Crystal	Symmetry	Case	Functional	Result	expt.
CdIn2SiP4	I-42m	-	hybrid DFT (HSE06)	total magnetic moment per atom 0.00 μB/atom	-
URh6Sn(110) surface	No. 123	-	DFT (r2SCAN)	work function φ 3.99 eV	-
Lu6Zr13N20	No. 166	-	DFT (r2SCAN)	volume 12.5 Å^3/atom	-
NaYB4C4	I422	-	hybrid DFT (HSE06)	heat of formation -0.25 eV atom⁻¹	-
Mg2Nb5Ir5Zn3Sb2	Imm2	(100) surface	DFT (r2SCAN)	surface energy 1.89 J m-2	-
CrRhO3	Pna21	-	hybrid DFT (HSE06)	volume 9.7 Å^3/atom	-
Bi10Ge4O23	No. 1	element: O, temperature: 1200, vacancies: 2	PET-MAD corrected by r2SCAN, by classical dynamics	log₁₀ D*(O) (value or upper bound, 1200 K, 2% O vacancies, MD with a DFT-corrected MLIP) -6.38 cm²/s; base-10 logarithm of the partial ionic conductivity of oxygen at 1200 K with 2% of O sites unoccupied (value or upper bound) -0.88 log₁₀ of S/cm; O diffusion activation energy Ea (2% of O sites vacant, MD with a DFT-corrected MLIP) 0.63 eV	-
Na2Hf6Ga3N4	P3m1	-	r2SCAN+rVV10	volume 16.0 Å^3/atom	-
Sr3Al2Si3O12	No. 230	-	DFT (r2SCAN)	volume 11.2 Å^3/atom	volume 10.96 Å³/atom (diffraction)
Sr2CoRuO6	No. 127	-	DFT-PBEsol	total magnetic moment per atom 0.00 μB/atom	-
TiTa3S6	No. 63	-	r2SCAN+rVV10	heat of formation -1.38 eV atom⁻¹	-
LiBaMgAlSiN4	No. 82	-	DFT (r2SCAN)	calculated band gap Eg 2.14 eV	-
Ba5Mg19Ge12	No. 189	-	DFT (r2SCAN)	bulk modulus B 49 GPa	-
Hf15OsO32(01-1) surface	No. 1	-	DFT (r2SCAN)	surface energy 1.22 J m-2	-
Co2NbAl	No. 63	-	DFT (r2SCAN)	ρ 7.49 g/cm^3; E_compound − E_competing phases 103 meV/atom; crystal binding energy relative to isolated atoms 5.22 eV atom⁻¹; D(EF) 0.34 per eV per atom	-
Ca4EuO(BO3)3	No. 8	-	DFT (r2SCAN)	bulk modulus B 105 GPa	-
LiLa2CoO6	No. 87	-	DFT (r2SCAN)	calculated band gap Eg 0.00 eV	-
Ta4Au2C3	No. 164	-	DFT (r2SCAN)	elastic shear modulus 124 GPa; Young modulus 318 GPa	-
Sr23MoSi7PO8	No. 6	-	r2SCAN+rVV10	elastic shear modulus 35 GPa; Young modulus 86 GPa	-
CaSiTeO6	P6322	-	DFT (r2SCAN)	heat of formation -2.30 eV atom⁻¹	-
YBe2	No. 227	-	DFT (r2SCAN)	volume 15.2 Å^3/atom	-
Rb2ZnTe2	No. 132	-	r2SCAN+rVV10	total magnetic moment per atom 0.00 μB/atom	-
RbZn2VMoO8	No. 15	-	hybrid DFT (HSE06)	calculated band gap Eg 4.20 eV	-
YZrCu2(013) surface	No. 38	-	DFT-PBEsol	surface energy 1.40 J m-2	-